First-principles data

Experimentally, NaFeO2 (Pna21) has a volume of 13.60 Å³/atom (diffraction). We ran r2SCAN on O3-sodium ferrite (remark: not the ground state) and found that its volume per atom is 10.6 Å3/atom.
In the lab, TaB2 (P6/mmm) shows a volume of 8.93 Å³/atom (diffraction). When tantalum diboride in R-3m is calculated with PET-OMAD-S (machine-learned potential), the volume per atom is 10.2 Å3/atom.